Computed values

| Formula | Space group | Case | Method | Remark | Result | observed |
|---|---|---|---|---|---|---|
| CaCuF5 | C2/c | Sc substituting for Ca, 1 in 4 | r2SCAN+D3(BJ)-ATM | not the ground state | theoretical maximum gap around the Fermi energy 3.512 eV; theoretical ε(lowest unoccupied) − ε(highest occupied) 0.000 eV | - |
| Be2Si2P3As | C2, #5 | Si-site Sn, 1 of 16 replaced | DD-RSH-CAM | - | theoretical maximum gap around the Fermi energy 1.787 eV; theoretical ε(lowest unoccupied) − ε(highest occupied) 1.787 eV | - |
| Ta2Bi4O11 | P-1, #2 | O-site S (site 4 of 11), 1 of 22 replaced | HSE06 | - | theoretical maximum gap around the Fermi energy 3.687 eV; theoretical ε(lowest unoccupied) − ε(highest occupied) 3.687 eV | - |
| Ga3BN3P | P3m1, #156 | neutral H interstitial, supercell size: 32 atoms | SCAN | - | theoretical maximum gap around the Fermi energy 0.435 eV; theoretical ε(lowest unoccupied) − ε(highest occupied) 0.000 eV | - |
| Cd5MgSeTe5 | Pm, #6 | - | HSE06 | - | theoretical maximum gap around the Fermi energy 1.570 eV; theoretical ε(lowest unoccupied) − ε(highest occupied) 1.570 eV | - |
| CdBa2Te3 | Pnma, #62 | neutral Cd-site vacancy, supercell size: 48 atoms | PBEsol | doubtful: the moment doesn't fit the electron count, so bands are partly filled on this k-mesh | theoretical maximum gap around the Fermi energy 1.213 eV; theoretical ε(lowest unoccupied) − ε(highest occupied) 0.000 eV | - |
| LaCsTe2 | R-3m, #166 | neutral La-site vacancy, supercell size: 28 atoms | r2SCAN+D3(BJ)-ATM | - | theoretical maximum gap around the Fermi energy 1.787 eV; theoretical ε(lowest unoccupied) − ε(highest occupied) 0.000 eV | - |
| LaAuO3 | P21/m | Zn substituting for Au, 1 in 6 | r2SCAN | - | theoretical maximum gap around the Fermi energy 1.688 eV; theoretical ε(lowest unoccupied) − ε(highest occupied) 0.294 eV | - |
| MgZnSSe | Cm | Al substituting for Zn (site 1 of 3), 1 in 9 | vdW-DF2 | - | theoretical maximum gap around the Fermi energy 2.223 eV; theoretical ε(lowest unoccupied) − ε(highest occupied) 0.000 eV | - |
| Zn2HgCd3S6 | P3m1, #156 | S-site Te (site 5 of 6), 1 of 18 replaced | r2SCAN | - | theoretical maximum gap around the Fermi energy 1.176 eV; theoretical ε(lowest unoccupied) − ε(highest occupied) 1.176 eV | - |
| Al3Ga2In2Sb7 | P1, #1 | neutral antisite Sb on the Al sublattice (site 2 of 3), supercell size: 28 atoms | HSE06 | - | theoretical maximum gap around the Fermi energy 0.231 eV; theoretical ε(lowest unoccupied) − ε(highest occupied) 0.230 eV | - |
| AgCuIn2Se2Te2 | C2 | neutral Te vacancy, 32-atom cell | TPSSh | doubtful | theoretical maximum gap around the Fermi energy 0.542 eV; theoretical ε(lowest unoccupied) − ε(highest occupied) 0.542 eV | - |
| C3Se2Cl4 | P2_1/m, #11 | neutral Se-site vacancy, supercell size: 36 atoms | LDA | - | theoretical maximum gap around the Fermi energy 0.968 eV; theoretical ε(lowest unoccupied) − ε(highest occupied) 0.968 eV | - |
| SnGe2STe2 | P3m1, #156 | neutral Sn-site vacancy, supercell size: 24 atoms | HSE06 | - | theoretical maximum gap around the Fermi energy 0.996 eV; theoretical ε(lowest unoccupied) − ε(highest occupied) 0.000 eV | - |
| NbTlBa2O6 | C2/m, #12 | - | r2SCAN+D3(BJ) | - | theoretical maximum gap around the Fermi energy 2.636 eV; theoretical ε(lowest unoccupied) − ε(highest occupied) 2.636 eV | - |
| Cd7MgSe6Te2 | C2, #5 | - | rVV10 | - | theoretical maximum gap around the Fermi energy 0.414 eV; theoretical ε(lowest unoccupied) − ε(highest occupied) 0.414 eV | - |
| WInO4F | C2/m, #12 | neutral W-site vacancy, supercell size: 42 atoms | DD-r2SCANH | - | theoretical maximum gap around the Fermi energy 5.344 eV; theoretical ε(lowest unoccupied) − ε(highest occupied) 5.344 eV; net spin magnetic moment per cell 6 μ_B; maximum local spin moment 1.652 μ_B | - |
| In4Al4P5Sb3 | Pm | neutral Sb-on-P antisite (site 5 of 5), 64-atom cell | HSE06 | - | theoretical maximum gap around the Fermi energy 0.821 eV; theoretical ε(lowest unoccupied) − ε(highest occupied) 0.821 eV | - |
| Al3InAsSb3 | P1, #1 | - | DSH | - | theoretical maximum gap around the Fermi energy 1.010 eV; theoretical ε(lowest unoccupied) − ε(highest occupied) 1.010 eV | - |
| ScVO4 | P2/c | - | BLYP | - | theoretical maximum gap around the Fermi energy 2.042 eV; theoretical ε(lowest unoccupied) − ε(highest occupied) 2.042 eV | ScVO4 (I41/amd): optical gap = 3.49 eV (77 K, lowest band of the luminescence excitation spectrum) |
| Cd2SrAs2 | P-3m1, #164 | Cd-site Cu, 1 of 12 replaced | r2SCAN | - | theoretical maximum gap around the Fermi energy 0.596 eV; theoretical ε(lowest unoccupied) − ε(highest occupied) 0.000 eV | - |
| Al2B5N7 | Cm, #8 | neutral B-site vacancy (site 2 of 3), supercell size: 42 atoms | HSE06 | - | theoretical maximum gap around the Fermi energy 1.607 eV; theoretical ε(lowest unoccupied) − ε(highest occupied) 1.572 eV; net spin magnetic moment per cell 1 μ_B; maximum local spin moment 0.514 μ_B | - |
| ordered In0.625Ga0.375Se | Pm, #6 | neutral Se-site vacancy (site 8 of 8), supercell size: 32 atoms | GW (G0W0 from r2SCAN) | - | theoretical maximum gap around the Fermi energy 0.928 eV; theoretical ε(lowest unoccupied) − ε(highest occupied) 0.928 eV | - |
| RbGaH2 | Pnma | - | EV93 | - | theoretical maximum gap around the Fermi energy 1.813 eV; theoretical ε(lowest unoccupied) − ε(highest occupied) 1.813 eV | - |